formula & space group & system & method & atomic volume [A^3/atom] & measured \\
\hline
NbZrSiGe & Pmmm, No. 47 & - & MACE-MPA-0 (machine-learned potential) & 17.5 & - \\
Pt$_{2}$V$_{2}$Se$_{5}$Te$_{3}$ & P3m1, No. 156 & - & r²SCAN+rVV10 & 23.0 & - \\
MoTa$_{7}$ & P4/mmm, No. 123 & (001) plane strained biaxially by +2% & optPBE-vdW & 18.3 & - \\
Nb2MoO8 & Cmm2 & - & r2SCAN & 14.0 & - \\
Mo$_{7}$Hf & P4/mmm, No. 123 & - & MACE-MPA-0 (machine-learned potential) & 16.3 & - \\
wolframite-type MgMoO4 & P2/c & - & r2SCAN & 10.9 & MgMoO4 (C2/m): volume 13.23 Å³/atom (293 K, diffraction) \\
VWMo$_{2}$Se$_{5}$Te$_{3}$ & Pm, No. 6 & under an applied pressure of 1.5 GPa & r²SCAN+D3(BJ) & 21.6 & - \\
Bi$_{2}$SnCaO$_{8}$ & Cmmm, No. 65 & - & r2SCAN & 13.7 & - \\
L12 FeNi$_{3}$ & Pm$\bar{3}$m, No. 221 & - & SevenNet-l3i5 (machine-learned potential) & 11.1 & volume 11.14 Å³/atom (diffraction) \\
Hf2Pt6B & Fm-3m & - & r2SCAN & 15.5 & - \\
CuK$_{2}$ & P6/mmm, No. 191 & - & WC & 34.0 & - \\
Y2Re2CSi2 & C2/m & at 3 GPa & MACE-MPA-0 (machine-learned potential) & 16.7 & - \\
Ni$_{4}$Sc$_{8}$Dy$_{3}$ & Fm$\bar{3}$m, No. 225 & - & PBE & 20.9 & - \\
CuCo$_{3}$Nb$_{2}$ & R$\bar{3}$m, No. 166 & - & PET-OMat-S (machine-learned potential) & 13.0 & - \\
ordered Si$_{0.5}$Ge$_{0.3}$Sn$_{0.2}$ & Cm, No. 8 & - & SevenNet-0 (machine-learned potential) & 23.9 & - \\
Al$_{2}$LiAgTe$_{4}$ & I$\bar{4}$, No. 82 & - & r2SCAN & 30.4 & - \\
Pt$_{2}$Li$_{7}$ & P$\bar{3}$1m, No. 162 & - & r2SCAN & 15.4 & - \\
Ga$_{2}$BaB$_{2}$O$_{7}$ & Cmcm, No. 63 & (001) plane strained biaxially by -4.5% & HSE06 & 11.8 & unstrained Ga2BaB2O7 (Cmcm): volume 12.36 Å³/atom (diffraction) \\
In$_{2}$AuAsS$_{2}$ & I$\bar{4}$m2, No. 119 & - & r2SCAN & 25.6 & - \\
B20 PtAl & P213 & - & r²SCAN+SOC & 14.5 & - \\
IrNbTa & Fmmm, No. 69 & - & HSEsol & 16.9 & - \\
Al$_{7}$GaP$_{2}$As$_{6}$ & Pm, No. 6 & (100) plane strained biaxially by -2% & GFN1-xTB (tight binding) & 21.3 & - \\
Y2Ru3Cu & R-3m & +3.6% biaxial strain in the (0001) plane & PET-MAD-S 1.6 (machine-learned potential) & 18.2 & - \\
HfSe$_{2}$ & R$\bar{3}$m, No. 166 & - & rev-vdW-DF2 & 25.6 & - \\
Ga$_{2}$InMgBa & F222, No. 22 & - & r2SCAN & 25.4 & - \\
ordered La$_{3}$Ga$_{0.75}$Al$_{0.25}$ & P4/mmm, No. 123 & - & HSE06 & 30.8 & - \\
ordered Hg$_{0.75}$Zn$_{0.25}$S & Amm2, No. 38 & Imm2 configuration & PET-OMat-S (machine-learned potential) & 25.1 & - \\
Ga$_{5}$Mn$_{2}$Sc & I4/mmm, No. 139 & ferromagnetic (110) planes stacked antiferromagnetically & PBEsol & 14.8 & - \\
In$_{6}$AgCuNi$_{4}$ & P2/m, No. 10 & +1.6% uniaxial strain parallel to [100] & PET-MAD-S 1.6 (machine-learned potential) & 18.2 & - \\
Au6In5 & C2/m & -4.5% uniaxial strain along [100] & r2SCAN & 21.1 & - \\
Ga$_{2}$AlLaO$_{6}$ & R$\bar{3}$, No. 148 & - & PBEsol & 12.4 & - \\
Mn3Fe2Co2 & Fmmm & at 1.5 GPa & r2SCAN & 12.6 & - \\